Calculated properties

According to LAK, Nb$_2$CuTl$_3$Se$_{12}$ [P2$_1$/c] has a lattice parameter a of 9.820 Å, a cell length b of 13.925 Å, a unit-cell parameter c of 17.626 Å and a β of 117.70 °.
When NbBr5 (P-1) is measured, the volume is 30.28 Å³/atom (215 K, diffraction). According to HSEsol, niobium pentabromide [P-1] has an atomic volume of 32.7 Å3/atom.
In the lab, Cr2O3 (R-3c) shows an ordered moment of 2.8 μB (corundum, for Cr, neutron diffraction). According to AM05, α-chromic oxide has a μ$_{spin}$(Cr) of 2.10 Bohr magnetons.
Measurements on CuWO4 (P-1) find a volume of 11.02 Å³/atom (diffraction). At the HSE level, triclinic copper(II) tungstate shows an atomic volume of 11.4 Å3/atom.
According to optB88-vdW, red bronze Mo$_3$KO$_9$ has a total magnetic moment per atom of 0.00 Bohr magnetons per atom.
According to r²SCANh, BaV$_2$O$_6$·H$_2$O [P2$_1$2$_1$2$_1$] (on the r2SCAN structure) has a calculated E$_g$^dir of 4.45 eV.
According to PBE0, tetragonal Mn2B [I4/mcm] has a μ$_{spin}$(Mn) of 3.55 Bohr magnetons and a μ$_{spin}$(B) of 0.41 Bohr magnetons.
As measured, Mn3Si (Fm-3m) has an ordered moment of 0.2 μB (Heusler type, for Mn, Mn II site, approximate). At the LAK level, Heusler-type trimanganese silicide shows a μ$_{spin}$(Mn) of 3.57 Bohr magnetons.
At the DFT-LDA level, Sr$_2$V$_3$O$_{18}$Se$_5$ [Pnma] (remark: in its own antiferromagnetic order) shows a total magnetic moment per atom of 0.00 Bohr magnetons per atom.
According to r²SCAN+D3, thenardite (anhydrous sodium sulfate) [Fddd] has an electronic contribution to the dielectric constant of 2.21.
Experiment gives Nb3Br8 (R-3m) a = 7.08, c = 38.975 Å (β). According to GGA-PBEsol, Nb3Br8 [R-3m] has a lattice parameter a of 7.027 Å and a unit-cell parameter c of 39.566 Å.
When MoO3 (Pnma) is measured, the band gap is 3.0 eV (orthorhombic layered). At the QSGW level, alpha-molybdic oxide [Pnma] (on the r2SCAN+rVV10 structure) shows a calculated band gap E$_g$ of 4.57 eV.
At the rVV10 level, cesium manganese tribromide [P6$_3$/mmc] shows a bulk modulus B$_0$ of 20 GPa.
In experiments on Mn3B4 (Immm), the ordered moment is 2.92 μB (powder, for Mn, Mn at 2(c) site, neutron diffraction). According to r²SCAN+D4, Mn$_3$B$_4$ [Immm] has a μ$_{spin}$(Mn) of 2.42 Bohr magnetons.
Measurements on Fe4Bi2O9 (Pbam) find a band gap of 2.1 eV (approximate value). At the B3LYP level, mullite-type Fe$_4$Bi$_2$O$_9$ shows a calculated band gap E$_g$ of 3.51 eV.
Experiment gives GaCl3 (C2/m) a volume of 29.31 Å³/atom (diffraction). At the AM05 level, gallium(III) chloride [C2/m] (remark: it relaxed far from the starting structure) shows an atomic volume of 68.9 Å3/atom.
According to HSEsol, RbPb2Cl5 [P21/c] has an atomic volume of 27.6 Å3/atom.
At the evGW0 level, orthorhombic CsPbBr3 [Pnma] (on the r2SCAN+rVV10 structure) shows a calculated band gap E$_g$ of 3.84 eV.
Measurements on KBr (Fm-3m) find a longitudinal speed of sound of 3.032 km/s (NaCl structure, polycrystal, derived from elastic constants and density, VRH average), a transverse speed of sound of 1.7 km/s (at 298 K) and a Debye temperature of 179 K (298 K, from elastic constants, from room-temperature elastic constants). At the AM05 level, NaCl-type potassium bromide shows a longitudinal sound speed of 2.91 km s⁻¹, a transverse acoustic velocity of 1.67 km s⁻¹ and a Debye temperature (Θ$_D$) of 163 K.
In experiments on CdTe (F-43m), the band gap is 1.5 eV (bulk). According to an optimally tuned hybrid with spin-orbit coupling, zinc-blende CdTe [F-43m] (on the r2SCAN+rVV10 structure) has a calculated E$_g$^dir of 1.61 eV.
According to revPBE, Sr$_4$V$_2$O$_{21}$Se$_6$ [Fdd2] (remark: it relaxed far from the starting structure) has an E$_{form}$ of -1.66 eV atom⁻¹.
In the lab, Cs2CuCl4 (Pnma) shows a volume of 32.88 Å³/atom (diffraction). According to r²SCAN+rVV10, at 300 K with vibrations, Cs2CuCl4 [Pnma] has an atomic volume of 32.8 Å3/atom.
In the lab, CdSe (hexagonal, P63mc) shows a formation enthalpy of -136 kJ/mol. At the PBE+D3 level, zincblende cadmium selenide shows an E$_{form}$ of -0.56 eV atom⁻¹.
At the vdW-DF2 level, monoclinic lanthanum vanadate shows an E$_{form}$ of -3.39 eV atom⁻¹.
When MgSiO3 (R-3) is measured, the bulk modulus is 212 GPa (ilmenite, 300 K). At the AM05 level, akimotoite (magnesium metasilicate) [R-3] shows a bulk modulus B$_0$ of 196 GPa.
As measured, Ag2SO4 (Fddd) has a formation enthalpy of -716 kJ/mol (298.15 K, evaluated thermochemical table). At the BEEF-vdW level, thenardite-type silver(I) sulfate shows an E$_{form}$ of -0.87 eV atom⁻¹.
Experiment gives TlCl (Pm-3m) a zone-centre TO phonon of 63 cm⁻¹ (infrared reflectivity oscillator fit). According to B3LYP, TlCl [Pm-3m] (remark: negative for an imaginary frequency, so the structure is unstable in this method; without LO-TO splitting) has a highest optical phonon frequency at Γ of -30 1/cm.
When Cs2AgBiCl6 (Fm-3m) is measured, the C11 is 42.8 GPa (single crystal, 293 K, Brillouin light scattering) and the C12 is 21.2 GPa (single crystal, 293 K, Brillouin light scattering). At the HSEsol level, cesium silver bismuth chloride double perovskite shows a modulus of elasticity in shear (isotropic) of 10.1 GPa, an E$_{iso}$ of 27.1 GPa, a polycrystalline Poisson's ratio ν of 0.343, a C$_{11}$ of 47.2 GPa, a C$_{12}$ of 19.7 GPa and a C$_{13}$ of 19.7 GPa.
At the r²SCAN+rVV10 level, zirconium tin carbide MAX phase shows a C$_{33}$ of 253 GPa, a C$_{44}$ of 99.2 GPa and a C$_{66}$ of 88.0 GPa.
Experiment gives Na3AlF6 (P21/c) a formation enthalpy of -3297 kJ/mol, or -3.417 eV/atom (cryolite, monoclinic, 298 K). According to GGA-PBEsol, Na3AlF6 [P21/c] has an E$_{form}$ of -3.13 eV atom⁻¹.
At the HSE level, Y-124 (Y-124) shows a C$_{33}$ of 204 GPa, a C$_{44}$ of 2.7 GPa and a C$_{66}$ of 56.7 GPa.
According to r²SCAN0, cesium silver indium chloride double perovskite (on the r2SCAN+rVV10 structure) has a calculated band gap E$_g$ of 3.48 eV.